## Na4SbNbAs4 (I222)
GGA-PBE results
Hill shear modulus: 8.28 GPa
E_Hill: 22.19 GPa
polycrystalline Poisson's ratio ν (Hill average): 0.341
longitudinal wave speed c_L in a polycrystal: 3.168 km s⁻¹
transverse acoustic velocity v_T in polycrystalline form: 1.557 km s⁻¹

## CuAlF4 (Cmmm), under 2 GPa
PBE+D3(BJ) results
remark: without LO-TO splitting
top zone-centre optical mode: 658 cm^-1

## Fe2CoNi (Pmma), (010) in-plane biaxial strain of +3%
GGA-PBEsol results
maximum local spin moment: 2.585 Bohr magnetons
E_strained − E_unstrained: 3.906 meV per atom
avg. in-plane stress (+ = tension): 1.631 GPa

## ordered Na2Se0.25S0.75 (Pm-3m)
AM05 results
enthalpy of formation: -1.08 eV/atom

## ordered Ge0.5Si0.5O2 (Cmmm), (001) in-plane biaxial strain of +1.6%
r²SCAN results
E_strained − E_unstrained: 5.780 meV per atom
avg. in-plane stress (+ = tension): 7.291 GPa

## KBiHf2O6 (Amm2), under 8 GPa
HSE06@PBE results
computed direct gap E_g,dir: 5.518 eV

## PbBiFeTiO6 (Imm2), (001) in-plane biaxial strain of +3%
GGA-PBEsol results
electron effective mass m*: 1.42 m_0

## Ga2Te2ClI, atomically thin sheet
GGA-PBEsol results
lattice parameter a: 4.120 angstrom
b lattice parameter: 5.842 angstrom
average distance from each atom to its closest neighbor: 2.464 angstrom
distance between the outermost atomic planes: 5.582 angstrom
minimum first-shell coordination distance d_min of Ga: 2.208 angstrom
maximum distance from Ga to its first-shell neighbors: 2.655 angstrom

## BaMnCu2 (P4/mmm)
SevenNet-l3i5 (machine-learned potential) results
lowest zone-centre optic mode frequency (negative when imaginary): 81.99 cm^-1

## Ga2Al3N4As (R3m)
MACE-MPA-0 (machine-learned potential) results
lowest zone-centre optic mode frequency (negative when imaginary): 38.33 cm^-1

## calcium hydride iodide (P63/mmc)
GGA-PBE results
mean atomic volume: 22.7 Å^3/atom
experiment: CaHI (P4/nmm): volume = 24.70 Å³/atom (diffraction)

## MnPtTe2 (Imm2)
PET-OMat-S (machine-learned potential) results
remark: without LO-TO splitting
top zone-centre optical mode: 181 cm^-1

## ordered Mg0.5Hg0.5S (P-4m2), (001) in-plane biaxial strain of -1.2%
GGA-PBEsol results
lowest zone-centre optic mode frequency (negative when imaginary): 49.98 cm^-1

## Bi2SSeTe (R3m), (0001) in-plane biaxial strain of +0.5%
SevenNet-l3i5+D3(BJ) (machine-learned potential) results
mean atomic volume: 28.8 Å^3/atom

## A15 Mo3Ga, -0.75% [001] uniaxial strain
r²SCAN results
ρ_calc: 9.875 g/cm^3
average distance from each atom to its closest neighbor: 2.537 angstrom
minimum first-shell coordination distance d_min of Mo: 2.453 angstrom
maximum distance from Mo to its first-shell neighbors: 3.028 angstrom
mean transverse strain ε_trans: 0.179 %

## ordered TaAs0.5P0.5 (Imm2), +1.5% [100] uniaxial strain
GGA-PBE results
lattice parameter a: 3.431 angstrom
b lattice parameter: 3.401 angstrom
cell parameter along the c axis: 11.56 angstrom
ρ_calc: 11.52 g/cm^3
average distance from each atom to its closest neighbor: 2.570 angstrom
minimum first-shell coordination distance d_min of As: 2.620 angstrom

## IrSi2 (Fm-3m)
GGA-PBEsol results
mean atomic volume: 15.2 Å^3/atom

## 4H-silicon carbide (P63mc), (0001) in-plane biaxial strain of +2.25%
GW (G0W0 from PBEsol) results
computed direct gap E_g,dir: 4.272 eV
experiment: unstrained SiC (3C, F-43m): smallest direct gap = 6.0 eV (298 K)

## WS2, sheet, +1.5% uniaxial strain in its plane, at right angles to a shortest lattice vector, other dimensions held
MACE-MPA-0 (machine-learned potential) results
E_strained − E_unstrained: 1.952 meV per atom
uniaxial stress as force per unit width (positive for tension): 1.315 N/m

## PtNi3 (Pmmm), +2.4% [010] uniaxial strain
GGA-PBEsol results
lattice parameter a: 2.580 angstrom
b lattice parameter: 3.603 angstrom
cell parameter along the c axis: 5.064 angstrom
ρ_calc: 13.10 g/cm^3
average distance from each atom to its closest neighbor: 2.467 angstrom
minimum first-shell coordination distance d_min of Ni: 2.408 angstrom

## ZnO (F-43m)
SevenNet-0 (machine-learned potential) results
Hill shear modulus: 35.83 GPa
E_Hill: 98.41 GPa
elastic stiffness coefficient c11: 150.9 GPa
elastic stiffness coefficient c12: 118.7 GPa
elastic stiffness coefficient c44: 60.72 GPa
experiment: ZnO (P63mc): shear modulus = 45.5 GPa (298 K, isotropic average from single-crystal elastic constants), Young's modulus = 129 GPa (approximate, value used for microwire)

## AgY2Zn8In (Pmmm)
vdW-DF-C09 results
density of electronic states g(E) within roughly 0.4 eV on either side of the Fermi level: 0.415 states/eV per atom

## ordered ZnSe0.5Te0.5 (R3m), +1% [0001] uniaxial strain
GGA-PBEsol results
mean atomic volume: 25.3 Å^3/atom

## Sc5AlN6 (C2/m)
SevenNet-0+D3(BJ) (machine-learned potential) results
incompressibility: 223 GPa